Calculated properties

[r2SCAN+D3(BJ)-ATM] Al3Ag2Ba (P6/mmm): mean atomic volume = 21 Å3/atom
[HSE06 hybrid DFT] CdZnTe2 (Pmm2): mean atomic volume = 32 Å3/atom
[DFT (PBEsol)] MgP4 (P21/c), at 5 GPa: mean atomic volume = 18 Å3/atom [expt.: MgP4 (P21/c) at ambient pressure: volume 19.46 Å³/atom (diffraction)]
[PET-MAD-S 1.6 (machine-learned potential)] TiS2 (Pbca): mean atomic volume = 17 Å3/atom [expt.: TiS2 (C2/m): volume 39.12 Å³/atom (diffraction)]